DFT results

| compound | space group | system | method | remark | result | lab value |
|---|---|---|---|---|---|---|
| wurtzite MgTe | - | - | DFT-PBEsol | - | atomic volume 33 Å^3/atom | volume 33.00 Å³/atom (diffraction) |
| B2CoFe | Pmn21, no. 31 | +1.5% equibiaxial strain in (010), other strain components zero | DFT-PBEsol | - | nearest-neighbor distance averaged over all atoms 1.970 Å; minimum first-shell coordination distance d_min of Co 2.092 Å; longest Co–neighbour distance in the first coordination sphere 2.130 Å | - |
| ClRb | P63/mmc, no. 194 | - | MS2 | - | lowest ω_opt(Γ) (< 0 if imaginary) 42.24 cm^-1 | - |
| calcite-type ScBO3 | R-3c | +1.2% shear strain between [0001] and [1-100] | SCAN | doubtful | hole effective mass (harmonic mean over directions) 1.743 mₑ | - |
| Sn2SeTe | P21/m | - | rev-vdW-DF2 | - | atomic volume 30 Å^3/atom | - |
| rocksalt GaP | Fm-3m, no. 225 | - | DFT-PBE | - | atomic volume 17 Å^3/atom | GaP (F-43m): volume 20.24 Å³/atom (diffraction) |
| Sr2MnCoO6 | Fm-3m | -0.8% uniaxial strain along [110] | DFT-PBE | - | density of states within about 0.2 eV of the Fermi energy 0.752 states/eV per atom; spin polarization ratio near the Fermi energy -14.65 %; maximum local spin moment 2.750 μ_B; strain energy 0.586 meV per atom; uniaxial stress (tension positive) -1.786 GPa | - |
| 4H-CGe | - | (0001) biaxial strain, ε = +1% | LDA+SOC | - | conduction-band effective mass 0.35 mₑ | - |
| Cs2GeI6Sn | P4/m, no. 83 | - | PET-OMat-S (machine-learned potential) | - | bulk modulus B_0 16 GPa | - |
| Mo2Se3Te | P3m1, no. 156 | (0001) biaxial strain, ε = +1.6% | DFT (LDA) | - | atomic volume 21 Å^3/atom | - |
| CdMg3O8Zn4 | Pm, no. 6 | 3 GPa | DFT-PBE | - | longest O–neighbour distance in the first coordination sphere 2.242 Å; ΔV/V -2.388 % | - |
| Sn4SSeTe2 | - | sheet, on the lattice of Ge4SSeTe2 | hybrid DFT (HSE06) | - | theoretical bandgap energy 0.0 eV | - |
| Mo3S8W | Imm2, no. 44 | (010) biaxial strain, ε = +1.6% | vdW-DF-cx | - | hole effective mass (harmonic mean over directions) 0.610 mₑ | - |
| SSe3W2 | - | 2D form | DFT-PBE | - | hole effective mass (harmonic mean over directions) 0.446 mₑ | - |
| AgC2InP2 | P-3m1, no. 164 | 3 GPa | PW91 | - | density of states within about 0.2 eV of the Fermi energy 0.201 states/eV per atom | - |
| AsTi | Fm-3m, no. 225 | - | DFT-PBEsol | - | density of states within about 0.2 eV of the Fermi energy 0.746 states/eV per atom; average Fermi velocity 4.508 10⁵ m/s; polycrystalline shear modulus in the Voigt-Reuss-Hill approximation 68.02 GPa; modulus of elasticity (Hill average) 173.4 GPa; C11 308.9 GPa; C12 38.28 GPa | - |
| Cu2LaSb4Y | P4mm, no. 99 | [100] axis strained uniaxially by -2.4% | DFT (r2SCAN) | - | atomic volume 24 Å^3/atom | - |
| HfZr3Si4 | Pm | - | DFT-PBEsol | - | ΔE_f -1.0 eV atom⁻¹ | - |
| Ge6Ti2W | C222, no. 21 | (001) biaxial strain, ε = +3% | DFT-PBEsol | - | density of states within about 0.2 eV of the Fermi energy 0.329 states/eV per atom; strain energy 25.05 meV per atom; mean in-plane stress (negative in compression) 8.279 GPa | - |
| BaF6Zn2 | P-3m1, no. 164 | - | rev-vdW-DF2 | - | theoretical E_g^dir 4.262 eV | - |
| Bi2FeO6Ru | R3, no. 146 | (0001) biaxial strain, ε = -2.4% | MACE-MPA-0 (machine-learned potential) | not the ground state | strain energy 9.765 meV per atom; mean in-plane stress (negative in compression) -5.016 GPa | - |
| FeIrMn2 | Fm-3m, no. 225 | [001] axis strained uniaxially by +1% | DFT (LDA) | - | density of states within about 0.2 eV of the Fermi energy 1.041 states/eV per atom; average Fermi velocity 2.924 10⁵ m/s; spin polarization ratio near the Fermi energy 68.98 %; maximum local spin moment 2.349 μ_B; strain energy 0.320 meV per atom; uniaxial stress (tension positive) 0.849 GPa | - |
| Ga4PAs3 | Amm2 | +3% biaxial strain in the (001) plane | DFT (r2SCAN) | - | conduction-band effective mass 0.06 mₑ | GaP0.25As0.75 (alloy, F-43m): electron mass 0.15 m_e (5.7e+18 carriers per cm³, 300 K, n-type, reflectivity and Faraday rotation) |
| C6NbTa2Ti2V | Amm2, no. 38 | [001] axis strained uniaxially by -3% | DFT-PBEsol | - | density of states within about 0.4 eV of the Fermi energy 0.376 states/eV per atom; strain energy 19.91 meV per atom; uniaxial stress (tension positive) -21.65 GPa | - |